Calculated properties

MoP (space group P-6m2, hexagonal), +1% biaxial strain in the (0001) plane by DFT (PBE) => V/N 15 Å3/atom; vs experimental value: unstrained MoP (P-6m2): volume 14.35 Å³/atom (diffraction)
NaFe₂S₄ (space group P2/m, monoclinic) by DFT (PBE) => V/N 19 Å3/atom
ordered GaTe₀.₂₅Se₀.₇₅ (space group P3m1, trigonal), +1.5% uniaxial strain along [11-20] by DFT-LDA => V/N 25 Å3/atom
Na₂ZnSiO₄ (space group Pc, monoclinic), -1.2% biaxial strain in the (001) plane by MACE-MPA-0 (machine-learned potential) => V/N 13 Å3/atom; vs experimental value: unstrained Na2ZnSiO4 (Pc): volume 12.51 Å³/atom (diffraction)